Computed values

Q: What does r2SCAN+D3(BJ) give for a sheet of VSe2 [P-3m1] (5 layers)?
A: The density of states within about 0.2 eV of the Fermi level is 0.776 states/eV per atom.

Task: estimate the r²SCAN result for the (11-20) surface plane of Ta2BP [R-3m] (6.7 Å film).
Answer: density of states within about 0.2 eV of the Fermi level 0.469 states/eV per atom

Task: estimate the PBEsol+U result for TiWO4 [I-4m2].
Answer: density of states within about 0.2 eV of the Fermi level 0.333 states/eV per atom

Task: estimate the PBEsol result for the (100) surface plane of NiTiGe2 [Pmn21] (5.8 Å film).
Answer: density of states within about 0.2 eV of the Fermi level 0.799 states/eV per atom

Task: estimate the LDA result for B2 AlRu.
Answer: density of states within about 0.2 eV of the Fermi level 0.788 states/eV per atom and mean Fermi velocity 5.625 10⁵ m/s

Task: estimate the r²SCAN result for the (10-10) surface of La2Sn [P63/mmc] (19.7 Å film).
Answer: density of states within about 0.2 eV of the Fermi level 0.951 states/eV per atom

Q: What does PBEsol give for the (0001) surface of Li3Ga2 [R-3m] (4.6 Å film)?
A: The density of states within about 0.2 eV of the Fermi level is 0.523 states/eV per atom.

Q: What does PBE give for AuZn [P63/mmc]?
A: The density of states within about 0.2 eV of the Fermi level is 0.257 states/eV per atom and the mean Fermi velocity is 10.75 10⁵ m/s.

Q: What does LDA give for MnCaSi [P4/nmm]?
A: The density of states within about 0.2 eV of the Fermi level is 0.741 states/eV per atom, the spin polarisation near the Fermi level is 11.91 % and the largest spin moment on one atom is 1.714 μB.
Experimentally, it has an ordered moment of 2.84 μB (powder, for Mn, neutron diffraction).

Q: What does PBEsol give for AgInS2 [P3m1]?
A: The density of states within about 0.2 eV of the Fermi level is 0.177 states/eV per atom.

Task: estimate the LDA result for the (110) surface plane of Zr5CN4 [I4/mmm] (6.9 Å film).
Answer: density of states within about 0.2 eV of the Fermi level 0.265 states/eV per atom

Task: estimate the BLYP result for a (0001) slab of Ag (about 12 Å thick, with Al for the outermost Ag).
Answer: density of states within about 0.2 eV of the Fermi level 0.331 states/eV per atom

Task: estimate the PBE result for InZnNiSb [P3m1].
Answer: density of states within about 0.2 eV of the Fermi level 0.395 states/eV per atom and mean Fermi velocity 7.698 10⁵ m/s

Task: estimate the PBE+D3 result for a sheet of Bi3Se4 [R-3m] (1 layer).
Answer: density of states within about 0.2 eV of the Fermi level 0.327 states/eV per atom

Task: estimate the r²SCAN result for Mo3CrC2N2 [P-6m2].
Answer: density of states within about 0.2 eV of the Fermi level 0.350 states/eV per atom

Task: estimate the PBEsol result for ordered NbW0.5Mo1.5 [Cmm2].
Answer: density of states within about 0.2 eV of the Fermi level 0.566 states/eV per atom

Task: estimate the PBE result for Fe2AlSi [Fm-3m].
Answer: density of states within about 0.2 eV of the Fermi level 0.772 states/eV per atom and mean Fermi velocity 3.219 10⁵ m/s

Task: estimate the r2SCAN+D3(BJ) result for a sheet of AlSb [R-3m] (2 layers).
Answer: density of states within about 0.2 eV of the Fermi level 0.470 states/eV per atom

Q: What does PBEsol give for the (110) surface plane of Ti2ZrN2O [I4mm] (10.9 Å film)?
A: The density of states within about 0.2 eV of the Fermi level is 0.422 states/eV per atom.

Task: estimate the PBE result for the (11-20) surface plane of Co3Ge2 [P-6m2] (3.9 Å film).
Answer: density of states within about 0.2 eV of the Fermi level 1.255 states/eV per atom, spin polarisation near the Fermi level -47.81 % and largest spin moment on one atom 1.291 μB

Task: estimate the PBEsol result for the (001) surface plane of beta-MoB (6.1 Å film).
Answer: density of states within about 0.2 eV of the Fermi level 0.670 states/eV per atom

Task: estimate the PBEsol result for the (010) surface of PdSe2 [Pa-3] (12.5 Å film).
Answer: density of states within about 0.2 eV of the Fermi level 0.459 states/eV per atom

Q: What does PBE give for a (110) slab of TiRu (about 9 Å thick, with Al for the outermost Ti)?
A: The density of states within about 0.2 eV of the Fermi level is 0.577 states/eV per atom.

Q: What does revPBE give for the (010) surface plane of CoYC2 [Amm2] (4.5 Å film) (remark: doubtful)?
A: The density of states within about 0.2 eV of the Fermi level is 0.314 states/eV per atom.